First-principles data

PBEsol gives cubic SRO (remark: not the ground state) a volume of 12.0 Å³ per atom. In experiments on SrRuO3 (Pnma), the volume is 12.08 Å³/atom (diffraction).
SevenNet-0+D3(BJ) (machine-learned potential) predicts that YSc₂AlN₄ (#119) (+1.5% uniaxial strain along [100]) has a volume of 11.7 Å³ per atom.
PBEsol predicts that B2 CoTi (#221) has a volume of 12.7 Å³ per atom.
PBE gives Ga3AlN2P2 (P3m1) a volume of 15.8 Å³ per atom.
PBE predicts that Pb4S3Se (Cmmm) has a volume of 27.8 Å³ per atom.
MACE-MPA-0+D3(BJ) (machine-learned potential) gives gallium antimonide a volume of 28.7 Å³ per atom.
PBEsol predicts that TaCuAl₁₀ (#148) has a volume of 15.7 Å³ per atom.
PBE gives NaCl-type rubidium iodide a volume of 52.4 Å³ per atom. Experiment gives it a volume of 49.47 Å³/atom (diffraction).
WC predicts that Ba₂InBi (#38) has a volume of 39.5 Å³ per atom.
r2SCAN gives CaMgFeH6 (F-43m) (+1.5% biaxial strain in the (110) plane) a volume of 8.5 Å³ per atom.
SevenNet-0 (machine-learned potential) gives InFeO₃ (#148) a volume of 11.9 Å³ per atom. Experiment gives InFeO3 (P63/mmc) a volume of 11.67 Å³/atom (296 K, diffraction).
PBEsol gives BaPbSn₂O₆ (#38) a volume of 13.9 Å³ per atom.
r2SCAN predicts that Fe6TeSe5 (R3) has a volume of 18.4 Å³ per atom.
PBE gives gamma-silicon nitride a volume of 8.4 Å³ per atom. Measurements on Si3N4 (P63/m) find a volume of 10.39 Å³/atom (150 K, diffraction).
MACE-MPA-0 (machine-learned potential) gives In₃Al₂P₅ (#160) a volume of 24.1 Å³ per atom.
PBEsol predicts that palladium (+2% biaxial strain in the (001) plane) has a volume of 14.7 Å³ per atom. Experiment gives unstrained Pd (Fm-3m) a volume of 14.71 Å³/atom (diffraction).
LDA predicts that AlCNi₃ (#221) has a volume of 10.1 Å³ per atom.
PET-MAD-S 1.6 (machine-learned potential) predicts that InGa₂As₃ (#44) (at 1 GPa) has a volume of 24.2 Å³ per atom.
PBE gives Ta2Se5 (Cmmm) (at 1.5 GPa) a volume of 28.0 Å³ per atom.
MACE-MPA-0 (machine-learned potential) predicts that Cs2LiInCl6 (R-3m) has a volume of 29.6 Å³ per atom. When Cs2LiInCl6 (R-3m) is measured, the volume is 28.02 Å³/atom (diffraction).
r2SCAN gives Ga₂TeSe (#123) a volume of 23.0 Å³ per atom.
PBEsol predicts that Ni8CO (P4/mmm) (spins ferromagnetic) has a volume of 10.1 Å³ per atom.
LDA predicts that SbB₇N₈ (#25) has a volume of 9.7 Å³ per atom.
PBE gives FePt₂Ni₄ (#166) (-0.8% biaxial strain in the (0001) plane) a volume of 12.6 Å³ per atom.
SevenNet-l3i5 (machine-learned potential) gives SrTaNb₂O₆ (#38) (-1.6% uniaxial strain along [001]) a volume of 13.1 Å³ per atom.
PET-OMAD-S (machine-learned potential) predicts that Zr₂Si₃C₃Sn₂ (#156) (at 2 GPa) has a volume of 15.9 Å³ per atom.
PBE predicts that SnSi₅C₆ (#6) has a volume of 11.4 Å³ per atom.
PBE gives Y₃ScO₆ (#36) a volume of 13.8 Å³ per atom.
LDA gives LiHgP (#216) (+1% biaxial strain in the (111) plane) a volume of 18.3 Å³ per atom.
PBE+D3(BJ) predicts that tin(IV) fluoride (#13) has a volume of 14.9 Å³ per atom. In experiments on SnF4 (I4/mmm), the volume is 13.01 Å³/atom (diffraction).
MACE-MPA-0+D3(BJ) (machine-learned potential) gives In3SbP2 (Cc) a volume of 28.3 Å³ per atom.
TPSS predicts that gamma-CuTi-type TiAg (-0.75% uniaxial strain along [100]) has a volume of 16.9 Å³ per atom. Measurements on unstrained TiAg (P4/mmm) find a volume of 17.17 Å³/atom (diffraction).